DFT results

diamond-cubic Ge [Fd-3m], at 1.5 GPa by DFT-LDA => isotropic shear modulus μ (Hill approximation) 51.99 GPa, Young's modulus (Voigt–Reuss–Hill average) 128.3 GPa, elastic constant C11 130.8 GPa, elastic constant C12 55.24 GPa, elastic constant C44 64.37 GPa [experiment: Ge (Fd-3m) at ambient pressure: shear modulus 54.8 GPa, Young's modulus 128 GPa; Ge (cubic, Fd-3m) at ambient pressure: C11 128.5 GPa (298 K); Ge (diamond, Fd-3m) at ambient pressure: C12 47.9 GPa (single crystal), C44 67 GPa (single crystal)]
Ti2Ru3RhAl2 [P4/mmm] by PET-OMAD-S (machine-learned potential) => isotropic shear modulus μ (Hill approximation) 101.7 GPa, Young's modulus (Voigt–Reuss–Hill average) 260.9 GPa, elastic constant C11 342.8 GPa, elastic constant C12 142.2 GPa, elastic constant C13 122.8 GPa, elastic constant C33 344.0 GPa
In2Ga2AlP5 [R3m] by MACE-MPA-0 (machine-learned potential) => isotropic shear modulus μ (Hill approximation) 36.58 GPa, Young's modulus (Voigt–Reuss–Hill average) 94.61 GPa, elastic constant C11 130.5 GPa, elastic constant C12 53.26 GPa, elastic constant C13 44.23 GPa, elastic constant C33 142.2 GPa
zincblende hafnium carbide by PET-OMAD-S (machine-learned potential) => isotropic shear modulus μ (Hill approximation) 42.56 GPa, Young's modulus (Voigt–Reuss–Hill average) 117.2 GPa, elastic constant C11 196.1 GPa, elastic constant C12 139.3 GPa, elastic constant C44 55.84 GPa [experiment: HfC (Fm-3m): Young's modulus 461 GPa (room-temperature experiment of Brown et al. 1966); HfC (rock salt, Fm-3m): shear modulus 179 GPa]
PdCo2Ni [No. 123] by PET-OMat-S (machine-learned potential) => isotropic shear modulus μ (Hill approximation) 82.41 GPa, Young's modulus (Voigt–Reuss–Hill average) 213.3 GPa, elastic constant C11 324.4 GPa, elastic constant C12 78.23 GPa, elastic constant C13 132.4 GPa, elastic constant C33 226.5 GPa
ScAgCl4 [No. 10] by PET-OMat-S+D3(BJ) (machine-learned potential) => isotropic shear modulus μ (Hill approximation) 6.25 GPa, Young's modulus (Voigt–Reuss–Hill average) 16.48 GPa, Poisson's ratio (Hill) 0.320
Cd6S3Se2Te [No. 8] by PET-MAD-S 1.6+D3(BJ) (machine-learned potential) => isotropic shear modulus μ (Hill approximation) 14.05 GPa, Young's modulus (Voigt–Reuss–Hill average) 38.76 GPa
Co2Cu3 [No. 166] by MACE-MPA-0 (machine-learned potential) => isotropic shear modulus μ (Hill approximation) 70.04 GPa, Young's modulus (Voigt–Reuss–Hill average) 183.0 GPa, elastic constant C11 291.7 GPa, elastic constant C12 127.6 GPa, elastic constant C13 76.98 GPa, elastic constant C33 275.8 GPa
Cd2HgF6 [No. 164] by DFT (PBEsol) => isotropic shear modulus μ (Hill approximation) 25.61 GPa, Young's modulus (Voigt–Reuss–Hill average) 71.10 GPa, elastic constant C11 138.7 GPa, elastic constant C12 84.70 GPa, elastic constant C13 94.43 GPa
2H-SiC [P63mc] by PET-OMAD-S (machine-learned potential) => isotropic shear modulus μ (Hill approximation) 186.8 GPa, Young's modulus (Voigt–Reuss–Hill average) 433.5 GPa, elastic constant C11 489.7 GPa, elastic constant C12 112.3 GPa, elastic constant C13 39.69 GPa, elastic constant C33 550.5 GPa [experiment: SiC (alpha, P63mc): shear modulus 180 GPa (ceramic, 298 K, sintered, nearly fully dense, B and C sintering aids); SiC (phase not stated): Young's modulus 420 GPa (fibre)]
Mn5Pt3Ni2 [P4/mmm] by PET-OMat-S (machine-learned potential) => isotropic shear modulus μ (Hill approximation) 61.17 GPa, Young's modulus (Voigt–Reuss–Hill average) 161.2 GPa, elastic constant C11 216.7 GPa, elastic constant C12 80.85 GPa, elastic constant C13 136.5 GPa, elastic constant C33 193.0 GPa
ZnScAlO4 [R3m] by MACE-MPA-0+D3(BJ) (machine-learned potential) => isotropic shear modulus μ (Hill approximation) 26.72 GPa, Young's modulus (Voigt–Reuss–Hill average) 75.84 GPa, elastic constant C11 202.3 GPa, elastic constant C12 175.7 GPa, elastic constant C13 95.27 GPa, elastic constant C33 270.8 GPa
PtAgCuAl [No. 47] by EAM (force field) (remark: doubtful: it relaxed to a cell whose proportions differ from the given one's by over 8%) => isotropic shear modulus μ (Hill approximation) 52.48 GPa, Young's modulus (Voigt–Reuss–Hill average) 140.2 GPa, Poisson's ratio (Hill) 0.336, longitudinal sound speed in the polycrystalline material 4.357 km s⁻¹, transverse wave speed cT in a polycrystalline solid 2.167 km s⁻¹, elastic Debye temperature θD 296.1 K
pyrite-type platinum diarsenide by SevenNet-0 (machine-learned potential) => isotropic shear modulus μ (Hill approximation) 26.46 GPa, Young's modulus (Voigt–Reuss–Hill average) 74.46 GPa, elastic constant C11 174.9 GPa, elastic constant C12 112.5 GPa, elastic constant C44 23.71 GPa, Poisson's ratio (Hill) 0.407
HfTiN2 [R3m] by PET-MAD-S 1.6 (machine-learned potential) => isotropic shear modulus μ (Hill approximation) 76.75 GPa, Young's modulus (Voigt–Reuss–Hill average) 202.6 GPa, elastic constant C11 296.5 GPa, elastic constant C12 145.3 GPa, elastic constant C13 122.1 GPa, elastic constant C33 311.7 GPa
Be2ScN2Cl [No. 187] by SevenNet-l3i5+D3(BJ) (machine-learned potential) => isotropic shear modulus μ (Hill approximation) 78.30 GPa, Young's modulus (Voigt–Reuss–Hill average) 204.4 GPa, elastic constant C11 287.0 GPa, elastic constant C12 119.8 GPa, elastic constant C13 76.68 GPa, elastic constant C33 470.5 GPa
MgCdB4C4 [No. 10] by SevenNet-0 (machine-learned potential) => isotropic shear modulus μ (Hill approximation) 49.20 GPa, Young's modulus (Voigt–Reuss–Hill average) 133.0 GPa, Poisson's ratio (Hill) 0.351, longitudinal sound speed in the polycrystalline material 7.657 km s⁻¹, transverse wave speed cT in a polycrystalline solid 3.665 km s⁻¹, elastic Debye temperature θD 563.3 K
Mg2SnGeO6 [R3] by rigid-ion Morse (force field) => isotropic shear modulus μ (Hill approximation) 78.96 GPa, Young's modulus (Voigt–Reuss–Hill average) 204.3 GPa, elastic constant C11 328.5 GPa, elastic constant C12 130.3 GPa, elastic constant C13 85.12 GPa, elastic constant C33 251.3 GPa
IrCoAl2 [No. 225] by PET-OMat-S (machine-learned potential) => isotropic shear modulus μ (Hill approximation) 88.95 GPa, Young's modulus (Voigt–Reuss–Hill average) 232.4 GPa, elastic constant C11 274.9 GPa, elastic constant C12 162.7 GPa, elastic constant C44 121.2 GPa, Poisson's ratio (Hill) 0.306
cubic perovskite strontium stannate by DFT (PBE) => isotropic shear modulus μ (Hill approximation) 87.69 GPa, Young's modulus (Voigt–Reuss–Hill average) 218.1 GPa, elastic constant C11 275.1 GPa, elastic constant C12 75.06 GPa, elastic constant C44 80.31 GPa
gold [No. 225] by SevenNet-0 (machine-learned potential) => isotropic shear modulus μ (Hill approximation) 7.97 GPa, Young's modulus (Voigt–Reuss–Hill average) 23.45 GPa, elastic constant C11 143.6 GPa, elastic constant C12 130.3 GPa, elastic constant C44 9.01 GPa [experiment: shear modulus 27 GPa (polycrystal, pure, annealed), Young's modulus 80 GPa, C11 196 GPa (single crystal), C12 157 GPa (single crystal, 298 K, adiabatic), C44 42 GPa (cubic, single crystal, 296.5 K)]
CoMn [Pm-3m] by MEAM (force field) => isotropic shear modulus μ (Hill approximation) 32.47 GPa, Young's modulus (Voigt–Reuss–Hill average) 91.78 GPa, elastic constant C11 181.3 GPa, elastic constant C12 174.6 GPa, elastic constant C44 92.63 GPa, Poisson's ratio (Hill) 0.413
MgZnGa4O8 [No. 216], on the lattice of MgZnAl4O8 by SevenNet-l3i5 (machine-learned potential) => isotropic shear modulus μ (Hill approximation) 69.32 GPa, Young's modulus (Voigt–Reuss–Hill average) 191.0 GPa, elastic constant C11 311.4 GPa, elastic constant C12 234.4 GPa, elastic constant C44 102.7 GPa, Poisson's ratio (Hill) 0.378
galena (lead sulfide) by MS2 => isotropic shear modulus μ (Hill approximation) 33.06 GPa, Young's modulus (Voigt–Reuss–Hill average) 84.14 GPa, elastic constant C11 150.7 GPa, elastic constant C12 17.18 GPa, elastic constant C44 19.79 GPa [experiment: shear modulus 31.9 GPa (galena, single crystal, 298 K), Young's modulus 70.2 GPa (300 K, ultrasonic pulse-echo), C11 126 GPa (cubic, single crystal, 298 K), C12 29.8 GPa (cubic), C44 23 GPa (300 K)]
Lu4PN3 [No. 221] by DFT (PBE) (remark: doubtful) => isotropic shear modulus μ (Hill approximation) 105.5 GPa, Young's modulus (Voigt–Reuss–Hill average) 252.0 GPa, elastic constant C11 293.1 GPa, elastic constant C12 59.44 GPa, elastic constant C44 98.62 GPa, Poisson's ratio (Hill) 0.194
CoTi2Al [No. 160] by EAM (force field) (remark: doubtful: it relaxed to a cell whose proportions differ from the given one's by over 8%) => isotropic shear modulus μ (Hill approximation) 36.28 GPa, Young's modulus (Voigt–Reuss–Hill average) 96.98 GPa, elastic constant C11 171.4 GPa, elastic constant C12 79.12 GPa, elastic constant C13 58.87 GPa, elastic constant C33 158.0 GPa
magnesium silicon nitride [No. 156] by DFT-LDA => isotropic shear modulus μ (Hill approximation) 84.18 GPa, Young's modulus (Voigt–Reuss–Hill average) 215.1 GPa, elastic constant C11 305.3 GPa, elastic constant C12 111.0 GPa, elastic constant C13 70.61 GPa [experiment: MgSiN2 (Pna21): shear modulus 113 GPa (powder), Young's modulus 281 GPa (powder)]
ordered W0.5Mo0.5O3 [No. 4] by PET-MAD-S 1.6 (machine-learned potential) => isotropic shear modulus μ (Hill approximation) 42.28 GPa, Young's modulus (Voigt–Reuss–Hill average) 105.4 GPa, Poisson's ratio (Hill) 0.246, longitudinal sound speed in the polycrystalline material 4.696 km s⁻¹, transverse wave speed cT in a polycrystalline solid 2.724 km s⁻¹, elastic Debye temperature θD 376.2 K
K4HBr3 [No. 123] by DFT (PBEsol) => isotropic shear modulus μ (Hill approximation) 8.38 GPa, Young's modulus (Voigt–Reuss–Hill average) 21.21 GPa, elastic constant C11 25.59 GPa, elastic constant C12 14.82 GPa, elastic constant C13 4.75 GPa
rhombohedral antimony selenide by PBE+D3(BJ) => isotropic shear modulus μ (Hill approximation) 26.69 GPa, Young's modulus (Voigt–Reuss–Hill average) 65.94 GPa, elastic constant C11 94.21 GPa, elastic constant C12 25.16 GPa, elastic constant C13 25.74 GPa, elastic constant C33 49.06 GPa
Sn2GeSiO6 [No. 146] by MACE-MPA-0 (machine-learned potential) => isotropic shear modulus μ (Hill approximation) 24.70 GPa, Young's modulus (Voigt–Reuss–Hill average) 63.42 GPa, elastic constant C11 178.1 GPa, elastic constant C12 59.14 GPa, elastic constant C13 13.57 GPa, elastic constant C33 40.04 GPa
ordered MgS0.5Se0.5 [No. 160] by DFT-LDA => isotropic shear modulus μ (Hill approximation) 17.08 GPa, Young's modulus (Voigt–Reuss–Hill average) 46.52 GPa, elastic constant C11 85.22 GPa, elastic constant C12 44.24 GPa, elastic constant C13 38.58 GPa